Calculated properties

With r²SCAN, we obtain for BaFe2S2Se2 (space group C2/m) a computed minimum direct energy gap of 1.36 eV. With HSE, we obtain for Li2MgSe4Sn (space group I-4) a computed minimum direct energy gap of 2.81 eV. Experiment gives Li2MgSe4Sn (orthorhombic diamond-like, Pmn21) a band gap of 2.62 eV (powder, 300 K, UV-vis-NIR diffuse reflectance). Calculations on AsAuK2 (space group Cmcm) with GGA-PBE yield a computed minimum direct energy gap of 1.01 eV. With HSE, we obtain for PrLuO3 (space group Cmcm) (remark: 4f levels left out) a computed minimum direct energy gap of 3.69 eV. With HSE, we obtain for CsF2Tl (space group R-3m) a computed minimum direct energy gap of 5.07 eV and a mass density of 6.18 g cm⁻³. Calculations on Gd2NaS5Sc (space group Cmcm) with GGA-PBE yield a computed minimum direct energy gap of 0.85 eV. Calculations on Ba2O6RaW (space group I4/m) with HSE yield a computed minimum direct energy gap of 4.23 eV. With r2SCAN+rVV10, we obtain for Cl5Te2Zr (space group P-1) a computed minimum direct energy gap of 1.23 eV. With HSE06+D3, we obtain for BiK2LaSe4 (space group P2/m) a computed minimum direct energy gap of 2.61 eV and a mass density of 5.20 g cm⁻³. Calculations on Cl6Cs2NaRh (space group Fm-3m) with GGA-PBE yield a computed minimum direct energy gap of 1.26 eV. With HSE, we obtain for CuMnRbSe2 (space group I-4m2) a computed minimum direct energy gap of 2.63 eV. Calculations on Bi2HgSe4 (space group C2/m) with HSE yield a computed minimum direct energy gap of 1.23 eV. With HSE, we obtain for rubidium aluminum molybdate (space group P-3m1) a computed minimum direct energy gap of 5.43 eV. Calculations on Mn2MoF7 (space group C2) with r2SCAN+U yield a computed minimum direct energy gap of 4.01 eV. Calculations on CoIO6Pb (space group P312) with HSE yield a computed minimum direct energy gap of 3.54 eV. With HSE, we obtain for rubidium tribromide (space group I4/mcm) a computed minimum direct energy gap of 2.98 eV.